Calculated properties

- (10-11)-oriented In₂Ti₃ surface (R-3m), 3.9 Å slab: HISS net moment 0.82 μB per atom
- (100)-oriented Ni₂PtCo surface (I-4m2), 3.6 Å slab: PBEsol+SOC net moment 0.96 μB per atom
- (100)-oriented UPS surface (P4/nmm), 9.3 Å slab: PBEsol+D4 net moment 0.73 μB per atom
- Al₆Fe₄Cr (Immm): mBEEF net moment 0.65 μB per atom
- (110)-oriented RhMnTiGe surface (F-43m), 8.4 Å slab: PBEsol net moment 0.30 μB per atom
- (110)-oriented RuPu surface (Pm-3m), 11.7 Å slab: r²SCAN (remark: doubtful) net moment 2.19 μB per atom
- (010)-oriented NiFe₅ surface (C2/m), 10.9 Å slab: HSE06 (remark: not the ground state) net moment 2.56 μB per atom
- Rh₂FeGe (I4/mmm): PBEsol+SOC net moment 0.92 μB per atom [experiment: Rh2FeGe (L21 type, tetragonally distorted, I4/mmm): saturation moment per atom 0.547 μB (77 K, in 3 kOe field, may be unsaturated)]
- Ru3Co2Ni2 (Cm): BEEF-vdW net moment 0.25 μB per atom
- PuOBr (P4/nmm), (100) surface, 6.1 Å film: PBEsol net moment 1.67 μB per atom
- Fe₃As (P6₃/mmc): PBEsol net moment 1.48 μB per atom
- Sn₂CeLi (Cmcm): PBEsol net moment 0.24 μB per atom
- RuPdF₆ (R-3): r²SCAN net moment 0.00 μB per atom
- D022 VPt3 (I4/mmm), (100) surface, 3.8 Å film: PBEsol net moment 0.18 μB per atom
- (10-10)-oriented Co₅Mo surface (P-62m), 3.8 Å slab: PBEsol net moment 1.09 μB per atom
- (110)-oriented neptunia surface (Fm-3m), 9.4 Å slab: HSEsol net moment 1.00 μB per atom
- hexagonal TbH₃O₃: HSE06 net moment 0.86 μB per atom [experiment: saturation moment per atom 1.286 μB (single crystal, along c, saturation magnetization in fields up to 14 kG)]
- CaVO3, (100) film, about 8 Å thick, with S for the outermost O: HSE12s net moment 0.20 μB per atom
- NbMoF6 (P4/mmm): r²SCAN (remark: doubtful) net moment 0.31 μB per atom
- Co2Pt5Ni3 (C2/m), (100) surface, 12.2 Å film: r²SCAN net moment 0.90 μB per atom
- BiMnO₄, slab model of the (110) surface, thickness ≈ 8 Å, indices referred to the ordered cell: HSE03 net moment 0.33 μB per atom
- Al₅Fe₂Ti (I4/mmm): HSE06 net moment 0.63 μB per atom
- dimanganese arsenide, slab model of the (110) surface, ~8 Å thick: PBEsol (remark: doubtful) net moment 0.29 μB per atom
- Fe3Pd4Ni (I4/mmm): HISS net moment 1.52 μB per atom